First-principles data

With DFT-PBEsol, we obtain for La2Ru3Pt3B4 (P6/mmm) (-2% biaxial strain in the (10-10) plane) a calculated band gap of 0.00 eV.
With GW (G0W0 from LDA), we obtain for ordered Mg0.5Zn0.5O (P-6m2) a calculated band gap of 3.35 eV. In the lab, Mg0.5Zn0.5O (alloy, P63mc) shows a band gap of 4.5 eV (film).
Calculations on ordered Sn0.5Si0.5O2 (Pmma) (at 6 GPa) with HSE06@PBE yield a calculated band gap of 4.54 eV.
Calculations on Pb3SnSe4 (P4/mmm) (+2.4% uniaxial strain along [110]) with DFT-HSE06 yield a calculated band gap of 0.44 eV.
With PBE+D3(BJ), we obtain for WPCl (P-6m2) (on the lattice of WPBr) a calculated band gap of 0.00 eV.
Calculations on NbWS3Te (P3m1) (+3% biaxial strain in the (0001) plane, other dimensions held) with DFT (LDA) yield a calculated band gap of 0.00 eV.
With r²SCAN+rVV10, we obtain for Rb4ZnHgCl8 (Pm) (on the lattice of Cs4ZnHgCl8) a calculated band gap of 3.50 eV.
With HSE06@PBE, we obtain for ordered Mg0.2Zn0.8O (P3m1) (P3m1 order with 20% unlike pairs) a calculated band gap of 2.77 eV. As measured, Mg0.2Zn0.8O (wurtzite, P63mc) has a band gap of 3.58 eV (film, 300 K, UV-Vis transmittance and reflectance).